Computed values

1. scandium aluminate (R-3, No. 148), R3 order with 64% unlike pairs: PBE (remark: doubtful) CBM effective mass 3.81 m_0
2. Sr2MnSeO6 (C2/m, No. 12): PBE+U a 7.868 Å, length of lattice vector b 8.006 Å, c-axis lattice parameter 5.573 Å, conventional-cell β 134.9 °
3. 3R-silver indium oxide, -3.6% biaxial strain in the (10-10) plane: MS2 computed Eg (direct) 1.552 eV [measured: unstrained AgInO2 (3-layer polytype, R-3m): smallest direct gap = 3.0 eV (powder, diffuse reflectance)]
4. tetragonal perovskite barium titanium oxide, +0.5% uniaxial strain along [100]: optB86b-vdW CBM effective mass 0.63 m_0 [measured: unstrained BaTiO3 (P4mm): electron mass = 6.5 m_e]
5. MnFe2Ni (C2/m, No. 12), +2% biaxial strain in the (001) plane: PBEsol (remark: doubtful) longest Ni bond length in the first coordination shell 2.502 Å, out-of-plane strain ε⊥ for the (001) orientation -1.474 %
6. cubic AlPt3, on the lattice of MnPt3: PBEsol mean nearest-neighbour distance 2.739 Å, ⟨dNN⟩ (Al site, 12-fold coordination) 2.739 Å
7. Zr2CTl (P63/mmc, No. 194): PBEsol volume 18.1 Å^3/atom
8. tantalum dioxide, two-dimensional (2D) nanosheet: SevenNet-l3i5 (machine-learned potential) (remark: without LO-TO splitting) highest-frequency Γ mode without LO–TO splitting 641 cm-1